Computed values

## HfZrSi4C6 (space group Cm)
HSE results
theoretical min. direct gap: 1.188 eV
hole effective mass (harmonic mean over directions): 0.868 m_0

## tetragonal SrCaSb (space group I4/mmm)
r²SCAN results
a-axis lattice constant: 4.898 Å
c: 17.37 Å
crystallographic density Dx: 3.977 g/cc
mean NN distance: 3.356 Å

## hexagonal Ta₂SiC (space group P6₃/mmc)
GGA-PBEsol results
formation energy from the elements: -0.61 eV/atom

## rhombohedral MgCo₂BiO₆ (space group R3)
GGA-PBEsol results
volume per atom: 10.0 Å3/atom

## cubic Y₂MnS₄ (space group Fd3̄m)
mBEEF results
electron effective mass m*: 0.32 m_0

## monoclinic C₆H₄BrNO (space group P2₁/c), P = 6 GPa
DFT-LDA results
electron effective mass m*: 2.88 m_0

## orthorhombic Cu₂SnTe₃ (space group Imm2), biaxial ε∥ = +1.5%, (010) plane
TM results
electronic DOS in a window of about ±0.2 eV centered on the Fermi energy: 0.130 states/eV per atom

## rhombohedral CuGaSi₂O₆ (space group R3), +2% biaxial strain in (0001), no Poisson relaxation
HSE results
theoretical min. direct gap: 2.330 eV
strain energy Es: 12.88 meV per atom
mean in-plane normal stress in the tension-positive convention: 11.58 GPa

## tetragonal InSn₃ (space group I4̄2d)
MACE-MPA-0 (machine-learned potential) results
compression modulus: 39 GPa

## orthorhombic C₂HCl₅ (space group Pnma), P = 1.5 GPa
HSE06+D3 results
longest C bond length in the first coordination shell: 1.541 Å
volume strain εV: -14.03 %

## WRu3FeSi5 (space group P4mm)
GGA-PBEsol results
remark: without LO-TO splitting
maximum zone-center phonon frequency (no LO-TO splitting): 460 cm-1

## cubic IrRuZnGa (space group F4̄3m), biaxial ε∥ = +2%, (110) plane
r²SCAN results
volume per atom: 13.9 Å3/atom

## tetragonal BaSrCa₂Se₈ (space group P422), using the BaSrCa₂Te₈ cell parameters
HSE results
electron effective mass m*: 0.40 m_0

## orthorhombic Ba₂SnOS₃ (space group Immm)
WC results
theoretical min. direct gap: 0.690 eV

## Ba3ZnO4 (space group R-3c)
MACE-MPA-0 (machine-learned potential) results
remark: without LO-TO splitting
maximum zone-center phonon frequency (no LO-TO splitting): 534 cm-1

## monoclinic Tl₂AlF₆ (space group C2/m)
mBEEF results
electronic DOS in a window of about ±0.2 eV centered on the Fermi energy: 0.349 states/eV per atom

## Pd2AlSn (space group P21/c)
GGA-PBEsol results
electronic DOS in a window of about ±0.4 eV centered on the Fermi energy: 0.282 states/eV per atom

## triclinic SnTeS₄ (space group P1̄), P1̄ configuration, 58% heteroatomic pairs
PET-OMat-S+D3(BJ) (machine-learned potential) results
volume per atom: 23.4 Å3/atom

## K4Mg2SnSi (space group Amm2)
PBEsol+D3(BJ) results
remark: doubtful: the gap is so narrow that the bands may be inverted
hole effective mass (harmonic mean over directions): 0.852 m_0

## tetragonal Ti₂Ru₄Ni₂Al₃Si (space group I4mm), biaxial ε∥ = -1%, (001) plane
PET-OMat-S (machine-learned potential) results
volume per atom: 13.2 Å3/atom

## tetragonal LaRhPdSbAs (space group P4/nmm), biaxial ε∥ = -3%, (001) plane
GGA-PBEsol results
volume per atom: 19.7 Å3/atom

## cubic Li₉NTe₃ (space group Pm3̄m)
WC results
G_Hill: 25.53 GPa
isotropic Young's modulus in the Voigt–Reuss–Hill (VRH) scheme: 61.14 GPa
C11: 63.14 GPa
C12: 18.94 GPa
C44: 28.11 GPa

## hexagonal La₆CuAuAl₆Si₄ (space group P6̄2m), biaxial ε∥ = +4.5%, (0001) plane
r²SCAN results
a-axis lattice constant: 7.587 Å
c: 8.548 Å
crystallographic density Dx: 5.331 g/cc
mean NN distance: 2.900 Å
shortest Al–neighbor distance in the first coordination shell: 2.664 Å
longest Al bond length in the first coordination shell: 3.059 Å

## rhombohedral MnZn₃Te₄ (space group R3m), ↑↑↓
TPSSh results
largest local magnetic moment (spin contribution): 4.324 μ_B

## triclinic In₄TeSeS₂ (space group P1), Cm configuration, 50% heteroatomic pairs
r2SCAN+D3(BJ) results
volume per atom: 29.9 Å3/atom

## trigonal PbZn₅S₆ (space group P3m1)
HSE results
theoretical min. direct gap: 1.811 eV

## trigonal TaZrSTe₃ (space group P3m1)
rev-vdW-DF2 results
C33: 42.58 GPa
C44: 14.54 GPa
isotropic Poisson ratio (VRH): 0.238

## cubic MgScPdNi (space group F4̄3m)
PET-OMat-S (machine-learned potential) results
G_Hill: 31.46 GPa
isotropic Young's modulus in the Voigt–Reuss–Hill (VRH) scheme: 85.57 GPa
C11: 121.8 GPa
C12: 91.82 GPa
C44: 51.48 GPa
isotropic Poisson ratio (VRH): 0.360

## cubic molybdenum trichloride (space group Pm3̄m)
GGA-PBEsol results
volume per atom: 26.3 Å3/atom
measured: MoCl3 (C2/c): volume = 22.32 Å³/atom (diffraction)

## cubic Ba₂PbTiO₆ (space group Fm3̄m)
vdW-DF-C09 results
electron effective mass m*: 0.35 m_0

## cubic Rb₂SeCl₆ (space group Fm3̄m)
vdW-DF-C09 results
volume per atom: 26.7 Å3/atom
measured: volume = 27.59 Å³/atom (diffraction)

## orthorhombic RhPd₃ (space group Cmmm)
GGA-PBEsol results
electronic DOS in a window of about ±0.2 eV centered on the Fermi energy: 1.865 states/eV per atom
average band velocity magnitude at EF: 2.689 10⁵ m/s
G_Hill: 79.64 GPa
isotropic Young's modulus in the Voigt–Reuss–Hill (VRH) scheme: 213.8 GPa
isotropic Poisson ratio (VRH): 0.343
longitudinal acoustic velocity (polycrystalline average): 5.205 km/s